[PBE+D3(BJ)] clinopyroxene MgGeO3(001) surface in C2/c, no. 15, 5.1 Å thick (remark: doubtful: the cells may differ in a second way, such as a distortion that only some of them made, so their differences needn't come from the stated change): theoretical energy band gap = 2.65 eV; vs expt.: bulk MgGeO3 (Pbca): optical gap = 5.68 eV (polycrystal, 295 K, diffuse reflectance)
[DFT-r2SCAN] cubic vanadium nickel silicide (VNiSi) in F-43m, no. 216, (110)-oriented surface, 7.8 Å thick: theoretical energy band gap = 0.00 eV
[r2SCAN+D3(BJ)] orthorhombic Sb2Te3 in Pnma, no. 62, freestanding sheet, layer count 1: theoretical energy band gap = 0.96 eV; vs expt.: bulk Sb2Te3 (tetradymite, R-3m): band gap = 0.3 eV (298 K)
[DFT-PBEsol] orthorhombic Ga4AlPAs4 in Imm2, no. 44: theoretical energy band gap = 0.90 eV
[DFT-PBE] cubic Li2S(110) surface, 8.1 Å thick: theoretical energy band gap = 3.57 eV
[HSE06@PBE] trigonal sodium palladium carbide (Na2PdC2) in P-3m1, no. 164: theoretical energy band gap = 1.61 eV; vs expt.: smallest direct gap = 2.09 eV (powder, diffuse reflectance)
[DFT-r2SCAN] H5P3O10 in P-1: theoretical energy band gap = 6.49 eV
[DFT-PBEsol] TiZrCN in P4/mmm: theoretical energy band gap = 0.00 eV
[DFT-PBEsol] orthorhombic cesium aluminum bromide (CsAlBr4) in Pnma, no. 62, (100)-oriented surface, 12.6 Å thick: theoretical energy band gap = 4.38 eV
[PBEsol+D3(BJ)] tetragonal indium gallium antimonide (InGa2Sb3) in I-4m2, no. 119: theoretical energy band gap = 0.00 eV
[DFT-PBEsol] orthorhombic cadmium arsenide (CdAs) in Pbca, no. 61, (010)-oriented surface, 3.9 Å thick: theoretical energy band gap = 0.83 eV
[DFT-r2SCAN] B20-type MnGe(001) surface, 4.8 Å thick: theoretical energy band gap = 0.00 eV; vs expt.: bulk MnGe (P213): band gap = 0 eV (a metal, no gap)
[SCAN] tetragonal In3As2Sb(100) surface in I-4m2, no. 119, 4.4 Å thick: theoretical energy band gap = 1.19 eV
[PBEsol+SOC] chalcopyrite MgSiP2 in I-42d, no. 122: theoretical energy band gap = 1.24 eV; vs expt.: band gap = 2.2 eV
[HSEsol] trigonal Cd2HgSeTe2(11-20) surface in P3m1, no. 156, 4.5 Å thick: theoretical energy band gap = 2.44 eV
[DFT-HSE06] Pb3S2Se in P-3m1: theoretical energy band gap = 0.67 eV